Calculated properties

* fcc Al: GGA-PBE density of states within about 0.2 eV of the Fermi level 0.383 states/eV per atom, mean Fermi velocity 14.92 10⁵ m/s, Drude plasma energy (mean over directions) 12.45 eV, resistivity times mean free path, ρλ (mean over directions) 5.009 10⁻¹⁶ Ω m² [measured: plasma energy 14.8 eV, product of resistivity and mean free path 7.6 10⁻¹⁶ Ω m² (single crystal, by Fuchs' model, residual resistivity against thickness)]
* intermetallic Nb<sub>3</sub>Ag (space group Cmmm): GGA-PBEsol electron-phonon coupling constant λ 0.470, electrons' mean free path at 300 K 6.492 nm
* Cu3Au-type Pt<sub>3</sub>Sc, under uniaxial strain of +1.5% in the [001] direction: GGA-PBEsol volume 15.5 Å³/atom [measured: unstrained Pt3Sc (Pm-3m): volume 15.50 Å³/atom (diffraction)]
* ordered In<sub>0.5</sub>Al<sub>0.5</sub>N (space group P3m1): PET-MAD-S 1.6 (machine-learned potential) mean lattice thermal conductivity at 300 K 63.42 W/(m K), lattice thermal conductivity across the c axis at 300 K 77.24 W/(m K), lattice thermal conductivity along the c axis at 300 K 35.77 W/(m K), mean lattice thermal conductivity at 300 K with a single isotope of each element 63.81 W/(m K)
* nickel oxide (Ni<sub>3</sub>O) (space group P6<sub>3</sub>22): r²SCAN (remark: doubtful) lowest optical phonon at the zone centre (negative if imaginary) -83.01 cm⁻¹
* cadmium zinc sulfide (CdZn<sub>2</sub>S<sub>3</sub>) (space group P3m1): LDA hole mass (harmonic mean over directions) 0.370 m_e
* L12 Pt<sub>3</sub>Sn, at 4 GPa: GGA-PBEsol (remark: doubtful) resistivity at 300 K 51.7 μΩ cm [measured: Pt3Sn (Pm-3m): resistivity 162 μΩ cm (film, 60 nm, 295 K, DC transport on a Hall bar)]
* rubidium platinum germanide (Rb<sub>2</sub>PtGe<sub>2</sub>) (space group P-3m1): r²SCAN formation energy -0.13 eV/atom
* NiAs-type VP (space group P63/mmc): GGA-PBEsol (remark: doubtful) mean Fermi velocity 2.521 10⁵ m/s
* In3P2As (space group I-4m2): PET-OMat-S (machine-learned potential) volume 27.5 Å³/atom
* Nb (space group Im-3m), at 8 GPa: vdW-DF-cx density of states within about 0.2 eV of the Fermi level 1.478 states/eV per atom, mean Fermi velocity 5.798 10⁵ m/s
* CrB-type CaSi, +1.6% biaxial (001) strain at constant perpendicular cell length: GGA-PBEsol (remark: without LO-TO splitting) highest zone-center phonon 376 cm-1 [measured: CaSi (Cmcm): highest zone-centre phonon 355.9 cm⁻¹ (film, micro-Raman at room temperature)]
* ordered Mg<sub>0.5</sub>Zn<sub>0.5</sub>O (space group P3m1), +4.5% [0001] uniaxial strain, lateral dimensions fixed: GGA-PBEsol (remark: doubtful) hole mass (harmonic mean over directions) 0.728 m_e
* barium lead phosphide (BaPb<sub>2</sub>P<sub>2</sub>) (space group P-3m1): PET-OMat-S+D3(BJ) (machine-learned potential) lowest optical phonon at the zone centre (negative if imaginary) 62.20 cm⁻¹
* rock-salt CaO, +1.6% [111] uniaxial strain, lateral dimensions fixed: GLLB-SC electron effective mass 0.63 m_e [measured: unstrained CaO (phase not stated): electron mass 0.5 m_e (700 K, Hall mobility)]
* intermetallic CsAu (space group Pm-3m), +1.2% biaxial strain parallel to (110): HSE06@PBE computed band gap 1.01 eV [measured: unstrained CsAu (Pm-3m): optical gap 2.6 eV (optical absorption)]